First-principles data

* Mg2Nb2O7 in C2/m: HISS+SOC calculated VBM–CBM gap 6.01 eV
* SrAs2SeS3 in P1: PET-OMAD-S (machine-learned potential) bulk modulus K 14 GPa
* Sr2Ge in Fm-3m, -1.5% uniaxial strain along [111]: AM05 volume 36.4 Å³/atom; vs lab value: unstrained Sr2Ge (Pnma): volume 33.67 Å³/atom (diffraction)
* HfZrNiS4 in Cm: r2SCAN lattice parameter a 13.18 angstrom, b lattice parameter 3.673 angstrom, cell parameter along the c axis 6.277 angstrom, calculated density 5.662 g/cm³, mean nearest-neighbour distance 2.355 angstrom, conventional unit cell angle β 118.2 deg
* CuIn2SbSe2 in I-4m2: PBEsol volume 27.4 Å³/atom
* wurtzite MgSe in P63mc, +1.5% biaxial strain in the (11-20) plane: r2SCAN (remark: without LO-TO splitting) highest optical phonon frequency at Γ 292 cm-1
* MgCoGa in I4mm: SevenNet-0 (machine-learned potential) (remark: doubtful: it relaxed to a cell whose proportions differ from the given one's by over 8%; without LO-TO splitting) highest optical phonon frequency at Γ 276 cm-1
* YInSTe in R3m: PBEsol electron effective mass m* 0.65 mₑ
* Rb3YCl6 in R-3: HSE03 (remark: without LO-TO splitting) highest optical phonon frequency at Γ 260 cm-1
* Ca4TiN4 in P-1: r2SCAN+rVV10 E_f -1.41 eV per atom
* Ag2HgPbSTe3 in Cm: TM volume 30.5 Å³/atom
* ScAsS3Se in P1: MGGAC electron effective mass m* 1.06 mₑ
* CaPd2Sn in R-3m, +4.5% uniaxial strain along [1-100]: r2SCAN (remark: without LO-TO splitting) highest optical phonon frequency at Γ 219 cm-1
* Ba3AlO4F in I4/mcm: SevenNet-l3i5 (machine-learned potential) (remark: without LO-TO splitting) highest optical phonon frequency at Γ 671 cm-1
* CdInGaTe2S2 in P1: AM05 harmonic mean of the directional hole effective masses 0.267 mₑ
* zircon-type LuVO4, +2% uniaxial strain along [110], other dimensions held: r2SCAN ε(0) 12.0
* MgCd3O4 in P-43m, -0.75% uniaxial strain along [110]: HLE16 calculated VBM–CBM gap 2.19 eV
* PbSe2 in Pa-3, +2.4% biaxial strain in the (111) plane: HSE06 calculated lowest direct band-gap energy E_dir 1.159 eV, ΔE vs. the undeformed cell 3.765 meV/atom, mean in-plane normal stress in the tension-positive convention 0.811 GPa
* MgCdMn4Te6 in P3m1, on the lattice of MgCdZn4Te6: r2SCAN maximum atom-resolved spin moment 4.582 Bohr magnetons
* SnGe in C2/m, at 6 GPa: HSE06 calculated VBM–CBM gap 0.52 eV
* CaAuF5 in P-1, +0.5% biaxial strain in the (001) plane: SevenNet-l3i5 (machine-learned potential) volume 18.4 Å³/atom
* Ta4WRu3 in I4/mmm: PBEsol volume 15.7 Å³/atom
* KNaCu2Se2 in P-3m1, -3% biaxial strain in the (0001) plane, other dimensions held: r2SCAN ΔE vs. the undeformed cell 22.42 meV/atom, mean in-plane normal stress in the tension-positive convention -5.930 GPa
* AuCu4 in I4/mmm: HSE06 softest optical mode frequency at q = 0 (negative if unstable) 101.0 cm-1